We ran PBEsol on BaSrZrPbO6 [F-43m] and found that its atomic volume is 14.8 Å3/atom.

We ran WC on ScInNP [P3m1, trigonal] and found that its atomic volume is 19.1 Å3/atom.

As measured, unstrained SiC (51-layer polytype, R3m) has a volume of 10.34 Å³/atom (diffraction). When 51R-SiC ((0001) in-plane biaxial strain of +1%) is calculated with Tersoff (force field), the atomic volume is 10.3 Å3/atom.

We ran PET-MAD-S 1.6 (machine-learned potential) on the La-Au-Ag-Pb compound La2Au4AgPb [R-3m, rhombohedral] ((10-10) in-plane biaxial strain of -3%) and found that its atomic volume is 23.4 Å3/atom.

We ran EAM (force field) on Cu2Al3 [Immm] (-0.8% uniaxial strain along [100]) and found that its atomic volume is 13.2 Å3/atom.

When SnGeS2Te2 [Pm, monoclinic] (at 3 gigapascals) is calculated with r2SCAN+D3(BJ) (remark: doubtful: it relaxed to a cell whose proportions differ from the given one's by over 8%), the atomic volume is 23.5 Å3/atom.

Experimentally, AlPS4 (P222) has a volume of 23.99 Å³/atom (diffraction). We ran MACE-MPA-0+D3(BJ) (machine-learned potential) on AlPS4 [I222] (remark: doubtful: it relaxed to a cell whose proportions differ from the given one's by over 8%) and found that its atomic volume is 24.1 Å3/atom.

In experiments on Mn (I-43m), the volume is 12.20 Å³/atom (diffraction). We ran MEAM (force field) on Mn [Fm-3m, cubic] and found that its atomic volume is 12.5 Å3/atom.

We ran PBE on orthorhombic MgSiN2 [Pna21] (-0.5% biaxial strain in the (010) plane) and found that its atomic volume is 10.8 Å3/atom.

We ran LDA on GeBiInSe4 [I-4m2] and found that its atomic volume is 24.9 Å3/atom.

We ran AM05 on TiHfMgSrO6 [F-43m, cubic] and found that its atomic volume is 12.5 Å3/atom.

When WNbS3Se [P3m1, trigonal] (uniaxially strained by -2% along [11-20]) is calculated with GFN1-xTB (tight binding), the atomic volume is 16.8 Å3/atom.

We ran PET-OMat-S (machine-learned potential) on Ta3CN2 [Amm2, orthorhombic] ((001) in-plane biaxial strain of -1.2%) and found that its atomic volume is 11.6 Å3/atom.

We ran LDA on tin lead silicide (Sn5Pb7Si4) [P3m1, trigonal] and found that its atomic volume is 30.9 Å3/atom.

We ran PET-OMAD-S (machine-learned potential) on GeWO5 [Amm2] and found that its atomic volume is 12.4 Å3/atom.

We ran rSCAN on Ti3NiSi4 [Pmc21] and found that its atomic volume is 14.2 Å3/atom.

When the Fe-Mn compound FeMn [Pm-3m, cubic] (at 10 gigapascals) is calculated with PBEsol, the atomic volume is 10.3 Å3/atom.

We ran SevenNet-0+D3(BJ) (machine-learned potential) on AgLa3GeS7 [P63, hexagonal] ((0001) in-plane biaxial strain of -1%) and found that its atomic volume is 22.2 Å3/atom.

We ran rigid-ion Morse (force field) on Sn2TiSiO8 [P3m1, trigonal] (at 2 gigapascals) and found that its atomic volume is 23.7 Å3/atom.

When unstrained MnTl2GeTe4 (I-42m) is measured, the volume is 30.70 Å³/atom (175 K, diffraction). We ran PBEsol on MnTl2GeTe4 [I-42m, tetragonal] ((001) in-plane biaxial strain of -1.2%) and found that its atomic volume is 28.6 Å3/atom.

When the Nb-Ta-Co compound Nb2TaCo3 [Cm, monoclinic] is calculated with PBEsol, the atomic volume is 13.9 Å3/atom.

We ran PBEsol on WMoSiN [Pmm2] (+2% uniaxial strain along [010]) and found that its atomic volume is 12.7 Å3/atom.

We ran CHGNet 0.3.0 (machine-learned potential) on Zn2CdS2Se [I-4m2, tetragonal] (uniaxially strained by -1% along [100]) and found that its atomic volume is 23.3 Å3/atom.

When CdMgGe2P4 [I-4, tetragonal] ((001) in-plane biaxial strain of +1.2%) is calculated with PET-OMat-S (machine-learned potential), the atomic volume is 23.0 Å3/atom.